Computed values

Q: What does DFT (r2SCAN) give for HoIr (Pm-3m)?
A: The volume per atom is 19 A^3/atom.
Experiment gives it a volume of 19.36 Å³/atom (diffraction).

Q: What does DFT-PBE give for K2Mg(CO3)2 (potassium magnesium carbonate) (R-3m)?
A: The volume per atom is 13 A^3/atom.

Task: estimate the SCAN result for V2NaO4 (C2/c).
Answer: volume per atom 12 A^3/atom
In the lab, it shows a volume of 11.58 Å³/atom (293 K, diffraction).

Q: What does AM05 give for Ti2GaN (P63/mmc)?
A: The volume per atom is 13 A^3/atom.